With PET-OMat-S (machine-learned potential), we obtain for Al2NP (space group R3m) a bulk modulus of 110 GPa.
Calculations on Si5C3Ge2 (space group R3m) ((0001) biaxial strain, ε = +2%) with PBE yield an average DOS within approximately ±0.2 eV of the Fermi level of 0.202 states/eV per atom and an average in-plane stress (tensile positive) of 3.097 GPa.
With PBEsol, we obtain for Al3Ni3TaTi (space group R3m) a calculated energy band gap of 0.0 eV.
Calculations on α-MoCl3 with rVV10 yield a net magnetic moment μ of 0.0 Bohr magnetons per atom.
With PBE+U, we obtain for Eu2BaSiO5 (space group I4/mcm) an enthalpy of formation of -3.3 eV/atom.
Calculations on VZrS2Se2 (space group Pm) (+2% strain applied along the [001] axis) with PBE+D3(BJ) yield a V/N of 20 A^3/atom.
Calculations on Sn5Ge3Si2 (space group Cm) ((001) biaxial strain, ε = -0.5%) with PBE yield a V/N of 29 A^3/atom.
Calculations on Co5Ir5Ru2 (space group P3m1) ((10-10) biaxial strain, ε = +1%) with PBEsol (remark: doubtful) yield a net magnetic moment μ of 0.6 Bohr magnetons per atom.
Calculations on InB3N4 (space group Imm2) with r2SCAN+D3(BJ) yield a density ρ of 3.715 g/cm3, a mean nearest-neighbour (NN) spacing of 1.521 Å, a unit-cell edge length a of 2.681 Å, a b of 13.29 Å, a unit-cell parameter c of 5.102 Å and a mean bond length between the In site and its 3 nearest neighbours of 1.878 Å.
Calculations on Ni3TiGeSi3 (space group Pm) ((001) biaxial strain, ε = +4.5%) with PBE yield a unit-cell edge length a of 5.945 Å, a b of 3.183 Å, a unit-cell parameter c of 5.900 Å, a density ρ of 5.676 g/cm3, a mean nearest-neighbour (NN) spacing of 2.382 Å and a d_min(Ge–first shell) of 2.368 Å.
With PET-OMAD-S+D3(BJ) (machine-learned potential), we obtain for 2H-InAgO2 ((0001) biaxial strain, ε = -1%) (remark: without LO-TO splitting) a top zone-centre optical mode of 661 cm^-1. When unstrained InAgO2 (3-layer polytype, R-3m) is measured, the highest zone-centre phonon is 614 cm⁻¹ (powder, Raman).
Calculations on Co3RuSi8 (space group C2/m) with PET-OMat-S (machine-learned potential) yield a bulk modulus of 156 GPa.
With HSE06, we obtain for cubic K2TeCl6 a calculated direct gap E_g,dir of 3.578 eV.
Calculations on BiNaS2 (space group R-3m) (+1% strain applied along the [11-20] axis) with HSE03 yield a calculated direct gap E_g,dir of 2.097 eV. Measurements on BiNaS2 (alloy, Fm-3m) find a band gap of 1.4 eV (nanostructure, optical absorption).
With PBE, we obtain for Al3Te4 (space group Fd-3m) an average DOS within approximately ±0.4 eV of the Fermi level of 0.281 states/eV per atom.
Calculations on Nb3WNi4Si4 (space group Pm) (-1.6% biaxial strain in the (001) plane) with LDA yield a V/N of 13 A^3/atom.
Calculations on NbWV2O8 (space group Cmm2) (spins ferromagnetic) with PBEsol (remark: doubtful) yield a largest single-site spin moment (m_max) of 1.417 Bohr magnetons.
With PBE, we obtain for Bi2In3Ag3 (space group Pmm2) (P = 4 GPa) a unit-cell edge length a of 4.496 Å, a b of 6.083 Å, a unit-cell parameter c of 6.851 Å, a density ρ of 9.626 g/cm3, a mean nearest-neighbour (NN) spacing of 2.935 Å and an average first-shell bond length around the Bi site of 3.248 Å.
Calculations on W4MoN5 (space group P-6m2) with PBE yield an average DOS within approximately ±0.2 eV of the Fermi level of 0.558 states/eV per atom.
Calculations on Zn6CaO7 (space group Imm2) with rigid-ion Morse (force field) yield a V/N of 12 A^3/atom.
With PBE, we obtain for wurtzite GaN (space group P6_3mc) a bulk modulus of 171 GPa. When GaN (P63mc) is measured, the bulk modulus is 187 GPa (wurtzite, bulk material, high-pressure X-ray diffraction).
With revPBE, we obtain for dhcp Al (space group P63/mmc) (+3% biaxial strain in the (0001) plane) an average DOS within approximately ±0.2 eV of the Fermi level of 0.425 states/eV per atom and an average band velocity magnitude at E_F of 12.68 10⁵ m/s.
Calculations on Al2Ga6TeSe7 (space group P3m1) ((10-10) biaxial strain, ε = -0.5%) with PBE+D3(BJ) yield an orientationally averaged effective hole mass (harmonic average) of 0.274 mₑ, a ΔE vs. the undeformed cell of 0.359 meV per atom and an average in-plane stress (tensile positive) of -0.350 GPa.
With PBE, we obtain for MoWSiN (space group Pmm2) (+2% strain applied along the [010] axis) a unit-cell edge length a of 2.799 Å, a b of 3.049 Å, a unit-cell parameter c of 6.129 Å, a density ρ of 10.22 g/cm3, a mean nearest-neighbour (NN) spacing of 2.282 Å and a d_min(Mo–first shell) of 2.191 Å.